Simulation summary

r2SCAN meta-GGA predicts that orthorhombic Lu2IBr5 in F222 has a volume per atom of 48 Å³ per atom.
HSE06 hybrid DFT gives rhombohedral SnZrTe3 in R-3 a formation energy per atom of -0.6 eV atom⁻¹.
HSE06, on the structure from r²SCAN+U, of the electrons alone, at long wavelengths gives orthorhombic VCaO3 in Pnma a refractive index of 2.406 and a birefringence of 0.116.
r2SCAN meta-GGA predicts that the (001) facet of monoclinic WO3 in C2 has a surface energy γ of 0.5 J m⁻².
r2SCAN meta-GGA gives the (100) facet of orthorhombic Cs2NO3I in Pnma a surface energy γ of 0.1 J m⁻².
r2SCAN meta-GGA predicts that the (100) facet of half-Heusler FeTiSb has a surface energy γ of 1.6 J m⁻².
r2SCAN meta-GGA gives the (111) facet of orthorhombic NiNdGe2 in Cmcm (nonmagnetic calculation) a surface energy γ of 1.2 J m⁻².
HSE06 hybrid DFT predicts that monoclinic ZrHfSe2S4 in Pm (carriers: electrons) has a minimum direct CB1–CB2 splitting near the CBM (HSE06, up to 5 eV) of 0.02 eV and a limited electron m*_DOS (HSE06) of 0.74 m0.
r²SCAN+U, with HSE06's ε∞ predicts that tetragonal Be4Cu2SiO8 in P42/mcm has a static dielectric constant κ of 7.
r²SCAN+U gives orthorhombic VHfO3 in Cmcm a bulk modulus B of 187 GPa.
r²SCAN+rVV10 gives monoclinic GaAuHgTe2I2 in P21 a calculated density of 6.60 g/cm³ and a cohesive energy per atom of 2.47 eV atom⁻¹.
r2SCAN meta-GGA gives orthorhombic HfAsTe in Immm a shear modulus μ of 64 GPa and a Young's modulus (Y) of 154 GPa.
r²SCAN+rVV10 predicts that monoclinic As2O2S in P21/c has a shear modulus μ of 8 GPa and a Young's modulus (Y) of 21 GPa.
r²SCAN+U gives delafossite ScCuO2 in R-3m an average linear thermal expansivity at T = 300 K from a full QHA calculation with r2SCAN+U of 4.1 10⁻⁶/K, a percentage of the positive CTE contribution offset by negative-Grüneisen modes at 300 K (r2SCAN+U) of 31 %, a lowest principal coefficient of thermal expansion at 300 K from r2SCAN+U of 0.1 10⁻⁶/K and a highest linear CTE in any direction (r2SCAN+U, 300 K) of 5.9 10⁻⁶/K.
r²SCAN+rVV10 gives cubic ThSrAsP in F-43m (temperature: 300, grain: 50) a c-axis lattice thermal conductivity at 300 K from the Boltzmann transport equation with r2SCAN of 6.36 W/(m K) and a fraction of lattice thermal conductivity κ_L retained in 50 nm grains at 300 K in r2SCAN with van der Waals interactions of 35 %.
an independent-particle absorption spectrum (r²SCAN+rVV10, shifted to G0W0's gap) predicts that orthorhombic PdO2 in Pnnm (gap: G0W0, wavelength: 248, thickness: 500) has a computed energy of the absorption threshold above the fundamental gap of 0.39 eV, a refractive index at a wavelength of 248 nm of 2.34 and a Δn(248 nm) of 0.549.
r²SCAN+rVV10 gives trigonal AlSbSiB3N3Te in P3 a bulk modulus B of 59 GPa.
r²SCAN with independent particles and HSE06's gap, at 589 nm gives rhombohedral LiBO2 in R-3m (gap: HSE06, wavelength: 589, thickness: 500) a n at 589 nm (for ħω < direct E_g) of 1.59 and a birefringence at 589 nm (if below the direct band gap) of 0.270.
HSE06 hybrid DFT gives GaSiSe in R-3m an electron Fermi-surface complexity factor calculated with the HSE06 hybrid functional of 0.9, a HSE06 conduction-band effective mass in the light-mass direction of 0.16 m0, a HSE06 conduction-band effective mass in the heavy-mass direction of 0.19 m0, a minimum vertical separation between the two lowest conduction bands near the CBM (HSE06) of 0.29 eV, an assured electron Fermi-surface complexity factor N_v*K* at the HSE06 level of 0.9 and an assured electron density-of-states effective mass (HSE06) of 0.15 m0.
r2SCAN meta-GGA gives PtTi4N3 in P63/mmc a volume per atom of 11 Å³ per atom.
r²SCAN+D4 predicts that rhombohedral AgSbTe3 in R3m has a shear modulus μ of 17 GPa and a Young's modulus (Y) of 46 GPa.
When V2Zr (Fd-3m) is measured, the volume is 17.23 Å³/atom (diffraction). r2SCAN meta-GGA predicts that MgCu2-type V2Zr has a volume per atom of 17 Å³ per atom.
r2SCAN meta-GGA predicts that cubic RhPTe in P213 has a bulk modulus B of 141 GPa.
derived from AMSET without the carriers' screening of phonons (r²SCAN's bands fitted to HSE06's, with spin-orbit coupling), and from the phonons' Boltzmann equation (r²SCAN+rVV10) predicts that cubic AuBa2P in Fm-3m (temperature: 600, bands: hse06, carriers: holes, doping: 19) has a ZT_max (p-type, T = 600 K, κ_ph scaled from 300 K) of 1.81.
r2SCAN meta-GGA gives the (001) facet of triclinic In2B3Se3 in P-1 (remark: perhaps lowered by a distortion) a surface energy γ of 0.2 J m⁻².
r2SCAN meta-GGA predicts that the (001) surface of La2TiIr4Si3 in P-4m2 has a surface energy γ of 1.7 J m⁻².
r2SCAN meta-GGA predicts that triclinic K2Ge2S5·H2O in P1 has a bulk modulus B of 9 GPa.
r2SCAN meta-GGA predicts that tetragonal CuSc2N in P4/mmm has a calculated density of 4.91 g/cm³, an E_hull (compound itself excluded from the hull) of 77 meV atom⁻¹, a cohesive energy per atom of 5.33 eV atom⁻¹ and a density of states at the Fermi energy of 0.30 per eV per atom.
Boltzmann equation in r²SCAN, with Ga's mass set to 27 gives calcite-type GaBO3 (temperature: 300, mass of: Ga, mass: 27.0) a share of κ_lat due to interband phonon tunnelling at 300 K (r2SCAN, Boltzmann equation, mass substitution on one element) of 1.98 %, a r2SCAN BTE 4ph share of heat-carrying phonon scattering at T = 300 K with mass substitution on one element of 4.0 %, a mean free path Λ_50 at which the normalized cumulative κ_lat reaches 0.5 (r²SCAN BTE, one element's mass modified, T = 300 K) of 27.7 nm, an a-axis lattice thermal conductivity κ_lat at 300 K with mass substitution on one element (r2SCAN, phonon BTE) of 27.85 W/(m K), a r2SCAN lattice thermal conductivity κ_lat in the b direction at 300 K from the Boltzmann transport equation with one element's mass altered of 27.85 W/(m K) and a κ_L along c at 300 K (r2SCAN BTE, mass of one atomic species changed) of 28.49 W/(m K).
r2SCAN meta-GGA gives the (110) facet of cubic NaB12 in Fm-3m a workfunction of 4.3 eV.
r²SCAN, with independent particles gives trigonal Al3CuIr in P3m1 a k (film, λ = 365 nm) of 2.31 and an index of refraction of the film at 365 nm of 2.78.
r2SCAN meta-GGA predicts that cubic Ti3MgN4 in Pm-3m has a volume per atom of 9 Å³ per atom.